Computed values

formula; symmetry; case; measured; theory; magnetization M [μ_B/atom]
quaternary Heusler MnCoNiSn; F-43m; +1% biaxial strain in the (001) plane, other dimensions held; unstrained MnCoNiSn (F-43m): saturation moment per atom 1.2 μB (5 K, magnetisation isotherm to 50 kOe); AM05; 1.19